{"compound": "Al2GeSe", "space_group": "I-42d", "method": "DFT-HSE06", "calculated band gap [eV]": 1.8}
{"compound": "TeAsBr", "space_group": "#12", "method": "HSE06+D3", "density [g/cm³]": 5.421, "mean distance to the nearest neighbour [Å]": 2.716, "lattice constant a [Å]": 13.45, "lattice constant b [Å]": 3.927, "lattice constant c [Å]": 8.720, "β of the conventional cell [°]": 131.3}
{"compound": "Cd₄Te₃Se", "space_group": "#215", "system": "-0.8% biaxial strain parallel to (001)", "method": "PET-MAD-S 1.6 (machine-learned potential)", "volume [Å³ per atom]": 33}
{"compound": "Mg₂CdZnTe₄", "space_group": "#121", "method": "DFT-PBEsol", "mean electron effective mass [electron masses]": 0.12}
{"compound": "LaTa₂Fe₃", "space_group": "#123", "system": "spin-restricted", "method": "DFT-PBEsol", "lattice constant a [Å]": 3.035, "lattice constant c [Å]": 10.16, "density [g/cm³]": 11.86, "mean distance to the nearest neighbour [Å]": 2.611}
{"compound": "Pt₃AuZn₄", "space_group": "#123", "method": "BEEF-vdW", "calculated band gap [eV]": 0.0}
{"compound": "V2MoO8", "space_group": "Cmm2", "system": "-1% biaxial strain in the (010) plane", "method": "DFT-PBEsol", "hole mass (harmonic mean over directions) [m_e]": 1.840, "energy relative to the unstrained cell [meV/atom]": 1.882, "mean in-plane stress, positive in tension [GPa]": -2.045}
{"compound": "barium metasilicate", "space_group": "#166", "system": "-0.75% biaxial strain parallel to (0001)", "method": "DFT-HSE06", "volume [Å³ per atom]": 12}
{"compound": "Mo₂VReTe₈", "space_group": "#44", "system": "-2% biaxial strain parallel to (010)", "method": "r²SCAN+rVV10", "remark": "doubtful", "mean electron effective mass [electron masses]": 0.74}
{"compound": "MnTe", "space_group": "P63/mmc", "system": "+1% biaxial strain in the (0001) plane", "method": "DFT-PBEsol", "lattice constant a [Å]": 4.029, "density [g/cm³]": 6.971, "mean distance to the nearest neighbour [Å]": 2.793, "shortest distance from Te to its first shell of neighbours [Å]": 2.793, "longest distance from Te to its first shell of neighbours [Å]": 2.793, "strain normal to the (0001) plane [%]": -0.864, "measured": "unstrained MnTe (P63/mmc): a = 4.164, c = 6.726 Å (diffraction); unstrained MnTe (α, NiAs type, P63/mmc): density = 6.08 g/cm³ (293 K, X-ray unit cell volume)"}
{"compound": "YFeGa", "space_group": "#129", "method": "rMS-RPBEl", "calculated band gap [eV]": 0.0}
{"compound": "Li₃Ag₂Cu", "space_group": "#38", "system": "-1% biaxial strain parallel to (001)", "method": "MACE-MPA-0 (machine-learned potential)", "volume [Å³ per atom]": 16}
{"compound": "GeSn₈C", "space_group": "#8", "method": "PET-OMat-S (machine-learned potential)", "volume [Å³ per atom]": 30}
{"compound": "SrCuTeO₆", "space_group": "#163", "method": "DFT-PBEsol", "volume [Å³ per atom]": 14}
{"compound": "carbon dioxide-III", "space_group": "#64", "system": "pressure: 0.5 GPa", "method": "r²SCAN+D4", "volume [Å³ per atom]": 13, "measured": "CO2 (Pa-3) at ambient pressure: volume = 14.82 Å³/atom (150 K, diffraction)"}
{"compound": "CaAg₂Si₂", "space_group": "#139", "system": "+1.2% biaxial strain parallel to (100)", "method": "OFR2", "density of states within about 0.2 eV of the Fermi level [states/eV per atom]": 0.289}